First-principles data

With r²SCAN+rVV10, we obtain for NbLiCs2Te4 [Fddd, No. 70] a formation energy of -0.99 eV per atom. With r2SCAN, we obtain for SnGaEu [P63/mmc, No. 194] a formation energy of -0.67 eV per atom. Calculations on Zn4OS3 [P-43m] with PBEsol, with HSE06's band energies yield a τm (holes) of 20 fs, a μh (best axis, full matrix elements) of 32 cm²/(V s), a magnitude of the thermoelectric power α for hole doping of 10¹⁸ cm⁻³ within that model of 540 uV/K, a hole DOS effective mass from the HSE06 band structure of 1.84 mₑ, an electron mobility weighted by the density-of-states effective mass to the power 3/2 of 40 cm²/(V s) and a p-type weighted mobility μp(md*/m0)^(3/2) of 80 cm²/(V s). Calculations on BiSr4AsO [I4mm, No. 107] with phonons at Γ and the response to a field (r²SCAN+rVV10) yield a zero-frequency dielectric constant ε(0) given to AMSET of 18.6 and an effective phonon energy for polar optical scattering of 23 meV. Calculations on CdBeTe2 [I-42d] (temperature: 300) with PBEsol yield a largest eigenvalue of the κl tensor at room temperature (Peierls–Boltzmann equation, DFT-PBEsol) of 7.18 W/m·K, an average κL at room temperature without isotope scattering (PBEsol, phonon BTE) of 6.99 W/m·K, a 4ph share of the total scattering rate of heat-carrying phonons in a PBEsol phonon BTE calculation at room temperature of 14.8 %, a phonon mean free path at 50% cumulative lattice thermal conductivity at room temperature (BTE, PBEsol) of 178.5 nm, a lattice thermal conductivity along the a axis at room temperature from the Boltzmann transport equation with the PBEsol functional of 7.18 W/m·K and a lattice thermal conductivity along the b axis at room temperature from the Boltzmann transport equation with PBEsol of 7.18 W/m·K. With r2SCAN, we obtain for Fe2MnGa [P4/mmm] a net magnetic moment μ of 2.04 Bohr magnetons per atom. Calculations on ZrMgN2 [I41/amd, No. 141] with evGW0 yield a calculated energy band gap of 1.73 eV. With HSE06, we obtain for BeCdS2 [Pna21, No. 33] a calculated direct gap Eg^dir of 3.60 eV and a calculated energy gap including spin-orbit interaction of 3.58 eV. With r2SCAN, we obtain for Ga2RaO4 [P63, No. 173] a mean atomic volume of 16.4 A^3/atom. With Eliashberg theory (on r²SCAN's linear response, with PBEsol's spin-orbit correction), we obtain for Bi2OsSc6 [P-62m, No. 189] a γ (r2SCAN, with SOC correction if any) of 32.92 mJ/(mol K²), an anisotropic Migdal–Eliashberg critical temperature Tc (r²SCAN, SOC-corrected where applicable) of 4.8 K, an electron-phonon coupling parameter λel-ph of 0.88, a superconducting Tc within the isotropic approximation to Eliashberg theory of 4.4 K, a r2SCAN Fermi-surface spread of the superconducting gap Δk, including any spin-orbit correction of 30 % and a r2SCAN London penetration depth λL in the clean limit, including any SOC correction of 153 nm. Calculations on InSmBa2Se5 [Cmc21, No. 36] with Boltzmann equation in r²SCAN+rVV10 yield a fractional contribution of intermode tunnelling to κph at room temperature from the phonon Boltzmann equation in r2SCAN of 7.22 %, a lattice thermal conductivity anisotropy ratio κ_max/κ_min at room temperature (BTE, r2SCAN) of 3.34, a lattice contribution to the thermal conductivity along the least conducting axis at room temperature, calculated by solving the BTE with the r²SCAN functional of 0.89 W/m·K, a mean phonon Γ/ω at room temperature (r2SCAN BTE) of 1.43 %, an average κL at room temperature (BTE, r2SCAN) of 1.69 W/m·K and a direction-averaged lattice thermal conductivity κL for 20 nm grains at room temperature from dispersion-corrected r2SCAN of 0.880 W/m·K. Measurements on InNaS2 (R-3m) find a band gap of 2.3 eV. With HSE06+D3, we obtain for InNaS2 [R-3m, No. 166] a calculated energy band gap of 2.88 eV. Calculations on TlCdZr2 [Cmmm, No. 65] with r2SCAN yield a net magnetic moment μ of 0.00 Bohr magnetons per atom. With r²SCAN+rVV10, we obtain for SnPdCa [Pnma, No. 62] a mean atomic volume of 22.3 A^3/atom. With r2SCAN, we obtain for the (01-11) face of lanthanum oxytelluride (La2O2Te) [P-3m1, No. 164] an E_surf of 0.43 J/m². Calculations on Sr2OCN2 [R-3m, No. 166] with the Bethe-Salpeter equation for an X-ray absorption spectrum (on r²SCAN's bands) yield a BSE absorption cross-section at the first C K-edge peak of 13.8 Mb. With r2SCAN, we obtain for the (101) face of HgY3S [Pnma, No. 62] an E_surf of 1.07 J/m². With r2SCAN, we obtain for PuNi3-type Ni3Y a formation energy of -0.35 eV per atom. Calculations on Bi2Ca4O9 [P-3c1, No. 165] (temperature: 300) with HSE06 yield a maximum directional lattice thermal conductivity κ_lat at room temperature (BTE with HSE06 force constants) of 5.68 W/m·K, an orientation-averaged phonon thermal conductivity at room temperature excluding phonon-isotope scattering (BTE with the HSE06 hybrid functional) of 5.49 W/m·K, a fractional four-phonon scattering rate Γ4/Γ_tot of heat-carrying phonons at room temperature from the HSE06 Boltzmann transport equation (BTE) of 3.4 %, a Λ50 at room temperature (phonon BTE, HSE06) of 71.7 nm, a κph(300 K) along a from HSE06 Boltzmann transport calculations of 5.68 W/m·K and a lattice thermal conductivity κb at room temperature from HSE06 BTE calculations of 5.68 W/m·K. Calculations on BiAg2O3 [Pnn2, No. 34] with r2SCAN yield a rigidity modulus of 13 GPa and an elastic modulus of 37 GPa. With r²SCAN+rVV10, we obtain for Ca2SeBr2 [P-3m1, No. 164] a max. principal κL (300 K, BTE, r2SCAN) of 5.35 W/m·K. With r2SCAN, we obtain for the (100) surface of Si2Se [Ama2] an E_surf of 0.70 J/m². With r²SCAN+rVV10, we obtain for half-Heusler zirconium nickel stannide [F-43m, No. 216] a formation energy of -0.77 eV per atom. Calculations on Zn8Ni4Mg [I4/mmm, No. 139] with r2SCAN yield a plasma frequency anisotropy ωp,mid/ωp,max along the principal axes of 1, an α_sol (flat surface) of 35 %, a light transmittance τv of a layer of thickness 10 nm under daylight illumination of 29 %, a localized surface plasmon resonance quality factor −ε1/ε2 at 633 nm of 0.13, a 633 nm reflectivity of 54 % and a polarised reflectance contrast ΔR at 633 nm of 10 points. Calculations on RbLuO2 [R-3m] with G₀W₀@r²SCAN (with r²SCAN's spin-orbit coupling added) yield a calculated G0W0+SOC direct band gap of 5.65 eV and a calculated difference between the direct and fundamental band gaps (G0W0+SOC) of 0.00 eV. Calculations on Si2ON2 [Cmc21] with the Bethe-Salpeter equation for an X-ray absorption spectrum (on r²SCAN's bands) yield a BSE absorption cross-section at the first O K-edge peak of 3.05 Mb. When LiCl (Fm-3m) is measured, the formation enthalpy is -408.5 kJ/mol, or -2.117 eV/atom (compiled standard enthalpy). Calculations on wurtzite lithium chloride with HSE06 yield a formation energy of -1.97 eV per atom. In the lab, LaTe (Fm-3m) shows a band gap of 0 eV (NaCl type, a metal, no gap). Calculations on rock-salt LaTe [Fm-3m] with r²SCAN+rVV10 yield a calculated energy band gap of 0.00 eV. With G₀W₀@r²SCAN, we obtain for Ti2Nb3 [I4/mmm] (start: r²SCAN) an inelastic lifetime τ of 2 eV electrons in the G0W0 approximation of 4.9 fs, a G₀W₀ IMFP for 2 eV electrons of 2.2 nm, an inelastic lifetime τ of 2 eV holes in the G0W0 approximation of 2.7 fs, a hole λ_inel (2 eV, G₀W₀) of 0.7 nm and a G₀W₀ IMFP for 5 eV electrons of 0.5 nm. Calculations on AsSe2 [C2] with an optimally tuned hybrid with spin-orbit coupling yield a calculated energy band gap of 2.19 eV. Calculations on the (112) face of Pt9Mn7 [I4/mmm, No. 139] with r2SCAN yield an E_surf of 2.00 J/m². Calculations on Ge3Te4 [Pnma, No. 62] with r2SCAN yield a mean atomic volume of 31.7 A^3/atom.